Simulation summary

compound  symmetry  case  lab value  method  result
Cd7Se2Te5  R3m  -  Cd7Se2Te5 (alloy, F-43m): band gap 1.39 eV (film, 295 K, band-edge)  hybrid DFT (HSE06)  theoretical energy band gap 1.1 eV
AlScLa2O6  R-3  (0001)-plane biaxial strain: +1.6%  -  SCAN  hole eff. mass (directional harmonic avg.) 1.034 m₀; strain energy per atom 7.265 meV per atom; average in-plane normal stress (+ tensile, − compressive) 6.213 GPa
cubic SrSi2  -  (111)-plane biaxial strain: -1.5%  unstrained SrSi2 (P4332): band gap 0.04 eV (polycrystal, electrical transport)  DFT (LDA)  theoretical energy band gap 0.0 eV
TaFeS4  Cmmm  (001)-plane biaxial strain: +1%  -  DFT (PBE)  distance from sulfur to the furthest atom in its first coordination sphere 2.503 Å; strain perpendicular to the (001) plane -0.503 %